Calculated properties

KAgO2 (C2/c) by AK13 => calculated bandgap 1.7 eV
As2OS2 (Cmc21) by HSE06+D3(BJ) => calculated bandgap 1.7 eV
Sr2BiH2 (#139) by HSE06 => calculated bandgap 0.0 eV
D022 TiAl3 by HISS => calculated bandgap 0.0 eV; vs lab value: TiAl3 (phase not stated): band gap 0 eV (metallic, no gap)
Ba2CrO4 (#139), at the lattice parameters of Ba2MoO4 by r2SCAN => calculated bandgap 0.0 eV
LiBa2NS (#123) by PBEsol => calculated bandgap 0.0 eV
LaRu2GeAs (#107) by r2SCAN => calculated bandgap 0.0 eV
Sr3ZnN2O (#123) by revM06 => calculated bandgap 3.2 eV
ZrS3 (#11), +2% [100] uniaxial strain, lateral dimensions fixed by HSE06+D3 => calculated bandgap 2.0 eV; vs lab value: unstrained ZrS3 (P21/m): band gap 2.0 eV (roughly, at an unstated temperature)
ordered CuGaSe1.5S0.5 (#5), pressurized to 1 GPa by GW (G0W0 from HSE06) => calculated bandgap 1.6 eV; vs lab value: CuGaSe1.5S0.5 (alloy, I-42d) at ambient pressure: optical gap 1.67 eV (absorption)
K2Ca2SbBi (#99) by PBEsol+D3(BJ) => calculated bandgap 1.4 eV
ordered SnS0.2Se0.6Te0.2 (#160), +1.5% strain applied along the [0001] axis by HSE06 => calculated bandgap 0.3 eV
LaZnSi (P4/nmm) by optB88-vdW => calculated bandgap 0.0 eV
scheelite-type ScVO4 (I41/a) by HSEsol => calculated bandgap 4.1 eV; vs lab value: ScVO4 (I41/amd): optical gap 3.49 eV (77 K, lowest band of the luminescence excitation spectrum)
Al3PAs2 (#156), (0001)-plane biaxial strain: +0.8% by HSE06 => calculated bandgap 2.1 eV
Cs2SbF5 (#63) by r2SCAN => calculated bandgap 5.4 eV
TiNbNi2Zn2 (#164), pressurized to 10 GPa by LDA => calculated bandgap 0.0 eV
AuAlS2 (R-3m) by PBEsol => calculated bandgap 1.4 eV
SrScPt2Ga4 (#38) by WC => calculated bandgap 0.0 eV
PbO (#87), sheared by +2.4% between the [100] and [001] axes by HISS (remark: doubtful: the k-points may have missed a band edge, or a crossing of bands) => calculated bandgap 2.4 eV; vs lab value: unstrained PbO (tetragonal alpha-PbO, P4/nmm): band gap 1.9 eV (optical measurement)
KMgCuSe2 (P2/c), at 6 GPa by HSE06 => calculated bandgap 2.8 eV
Al4PBiSb2 (#160) by r2SCAN => calculated bandgap 0.2 eV
InPbSb2 (#166) by PBEsol+SOC => calculated bandgap 0.0 eV
tetragonal SiS2 (#122), (001)-plane biaxial strain: +0.8% by PBE0-1/3 => calculated bandgap 5.6 eV